Computed values

At the r2SCAN level, orthorhombic La$_{3}$Ni$_{2}$Sn$_{3}$ (space group No. 63) shows a V/N of 25.2 Å^3/atom.
According to r2SCAN+U, O'3-sodium nickelate (space group No. 12) has a V/N of 9.8 Å^3/atom. As measured, NaNiO2 (C2/m) has a volume of 9.98 Å³/atom (diffraction).
According to PBEsol, rock salt titanium monocarbide has a V/N of 9.9 Å^3/atom. In experiments on it, the volume is 10.13 Å³/atom (diffraction).
At the HSE06 level, PtCrO4 (space group Cmmm) shows a V/N of 10.0 Å^3/atom.
According to r2SCAN+rVV10, orthorhombic CaAgSb (space group No. 62) has a V/N of 24.6 Å^3/atom. Experimentally, it has a volume of 24.75 Å³/atom (diffraction).
At the r2SCAN level, orthorhombic ScFe$_{6}$Ga$_{6}$ (space group No. 71) shows a V/N of 13.8 Å^3/atom. Experiment gives it a volume of 13.99 Å³/atom (diffraction).
According to r2SCAN+rVV10, orthorhombic magnesium orthovanadate (space group No. 64) has a V/N of 10.9 Å^3/atom.
At the r2SCAN level, monoclinic Ca$_{3}$RuO$_{6}$ (space group No. 14) shows a V/N of 12.6 Å^3/atom.
According to r2SCAN+U, CeNi(BO3)2 (space group R-3) has a V/N of 10.6 Å^3/atom.
According to r2SCAN+rVV10, cubic K2TeCl6 (space group Fm-3m) has a V/N of 28.1 Å^3/atom. Experiment gives it a volume of 28.96 Å³/atom (diffraction).
According to HSE06, rhombohedral BaNi$_{4}$O$_{8}$ (space group No. 166) has a V/N of 13.5 Å^3/atom.
At the r2SCAN+rVV10 level, rhombohedral Mg$_{5}$Se$_{4}$S (space group No. 166) shows a V/N of 19.7 Å^3/atom.
At the r2SCAN level, Sr2La2O5 (space group Cmce) shows a V/N of 15.9 Å^3/atom.
At the r2SCAN level, B2 AuZn (space group No. 221) shows a V/N of 15.6 Å^3/atom. Measurements on it find a volume of 15.58 Å³/atom (diffraction).
According to r2SCAN+rVV10, Ca3(AsO4)2 (space group R-3m) has a V/N of 12.4 Å^3/atom.
At the r2SCAN level, InNbO3 (space group R3m) shows a V/N of 13.7 Å^3/atom.